- Al3As2Sb in Pmn21: HSE06 calculated direct band gap 1.280 eV, orientationally averaged effective hole mass (harmonic average) 0.305 m0
- TaPt in Cmcm, No. 63: HSE12s average volume per atom 16.5 Å³/atom
- Ca2AgAl7 in P4mm, No. 99: r2SCAN a-axis length 4.212 Å, lattice constant c 11.61 Å, mass per unit volume 3.038 g/cm3, average distance from each atom to its closest neighbor 2.731 Å
- GeSi5 in Imm2, No. 44: LDA calculated direct band gap 0.933 eV
- Ni2In3 in P-3m1, No. 164, ε_[11-20] = +0.8%, uniaxial: mBEEF average DOS within approximately ±0.2 eV of the Fermi level 0.316 states/eV per atom
- In2AlPSb2 in Cm, No. 8, under 1 GPa: HSE06 a-axis length 14.36 Å, b 4.362 Å, lattice constant c 6.156 Å, mass per unit volume 5.046 g/cm3, average distance from each atom to its closest neighbor 2.527 Å, minimum first-shell distance around Sb 2.655 Å
- ordered In0.4Al0.6P0.4As0.6 in R3m, No. 160: PET-MAD-S 1.6 (machine-learned potential) G_Hill 35.54 GPa, E_VRH 90.45 GPa, elastic stiffness constant C11 119.3 GPa, elastic stiffness constant C12 42.75 GPa, elastic stiffness constant C13 34.59 GPa, elastic stiffness constant C33 134.4 GPa
- ZrNi2Cd3 in P6/mmm, No. 191: PBEsol K_0 121 GPa
- RhBiSe in P213: HSE06 calculated band gap 0.71 eV
- GaTaO4 in F-43m, No. 216: WC ν_VRH 0.412, v_L (polycrystal) 5.757 km/s, polycrystalline transverse sound velocity 2.225 km/s, Debye temperature Θ_D from the average sound velocity 255.7 K
- CoPdNi2N in P4/mmm, No. 123: PBEsol elastic stiffness constant C13 162.4 GPa, elastic stiffness constant C33 408.3 GPa, elastic stiffness constant C44 82.12 GPa, largest atomic spin magnetic moment 1.530 Bohr magnetons, ν_VRH 0.332, v_L (polycrystal) 6.194 km/s
- NaZnP in P63/mmc, No. 194: HSE06 calculated direct band gap 1.848 eV
- AlNiCu in P4mm: AM05 average DOS within approximately ±0.2 eV of the Fermi level 0.505 states/eV per atom
- Cu6TeSe6 in R-3m, No. 166: SevenNet-l3i5 (machine-learned potential) (remark: without LO-TO splitting) highest phonon wavenumber at q = 0 (without LO–TO splitting) 204 1/cm
- rock-salt BaO in Fm-3m, +1% biaxial strain in the (001) plane: HSE06 calculated direct band gap 3.208 eV [experiment: unstrained BaO (NaCl type, Fm-3m): smallest direct gap = 3.98 eV (single crystal, 2 K, direct gap at X point)]
- D019 Fe3Sn in P63/mmc, +1.8% shear strain between [11-20] and [0001]: r2SCAN average DOS within approximately ±0.2 eV of the Fermi level 0.533 states/eV per atom, spin polarization near E_F -31.80 %, largest atomic spin magnetic moment 2.794 Bohr magnetons, energy relative to the unstrained structure 0.739 meV/atom, τ_shear 0.888 GPa [experiment: unstrained Fe3Sn (D0_19, P63/mmc): ordered moment = 2.27 μB (for Fe, 77 K)]
- ScGaAl2N4 in P-42m: AM05 CBM effective mass 0.30 m0
- hexagonal HgO: evGW0@r²SCAN calculated band gap 2.32 eV [experiment: HgO (montroydite, Pnma): band gap = 1.9 eV]
- ordered Na0.5Li0.5ScTe2 in I-4, No. 82, constrained to the NaLiGa2Te4 lattice: r2SCAN calculated direct band gap 2.345 eV
- Ta3WCo2 in Fmm2, No. 42, under biaxial strain of +0.75% in the (001) plane: HSE06 calculated band gap 0.00 eV
- TaPO5 in P4/nmm, at 5 GPa: WC calculated band gap 3.78 eV
- NiO2 in P63mc, No. 186, under biaxial strain of -1.5% in the (0001) plane: HSE06+D3 (remark: without LO-TO splitting) highest phonon wavenumber at q = 0 (without LO–TO splitting) 739 1/cm
- Y2InCu3O6 in C2/m, No. 12: r2SCAN a-axis length 6.001 Å, b 10.39 Å, lattice constant c 6.041 Å, mass per unit volume 5.413 g/cm3, average distance from each atom to its closest neighbor 1.923 Å, β (conventional cell) 109.4 degrees
- EuMg2Au in Cmcm, No. 63: PBEsol+SOC average DOS within approximately ±0.4 eV of the Fermi level 1.621 states/eV per atom, largest atomic spin magnetic moment 6.517 Bohr magnetons, maximum on-site orbital magnetic moment (absolute value) 0.350 Bohr magnetons
- ordered Ba3Al0.5Ga0.5O5 in I-42m, No. 121: r2SCAN enthalpy of formation -2.67 eV per atom
- Al4TiGeO10 in Amm2, No. 38: r2SCAN orientationally averaged effective hole mass (harmonic average) 1.314 m0
- Cu2CdSnSe3Te in Cm, No. 8, -1.5% biaxial strain in (010), no Poisson relaxation: PET-OMAD-S+D3(BJ) (machine-learned potential) wavenumber of the lowest-lying optical phonon at the Brillouin zone centre (negative if imaginary) 30.75 1/cm
- SiNH6F in R3m: PET-OMAD-S+D3(BJ) (machine-learned potential) average volume per atom 9.8 Å³/atom
- Ag2Ge4Sb5As in Cm: HSEsol+SOC average volume per atom 27.9 Å³/atom
- Sr2CuO3 in Immm, No. 71: PET-MAD-S 1.6 (machine-learned potential) average volume per atom 14.5 Å³/atom [experiment: volume = 14.54 Å³/atom (diffraction)]
- SnGe5 in Imm2, No. 44, +4.5% biaxial strain in (010), no Poisson relaxation: LDA (remark: without LO-TO splitting) highest phonon wavenumber at q = 0 (without LO–TO splitting) 256 1/cm
- NbMoRu in P4/nmm, No. 129: r²SCAN+SOC (remark: doubtful: it includes the strain energy of another functional's geometry) enthalpy of formation -0.12 eV per atom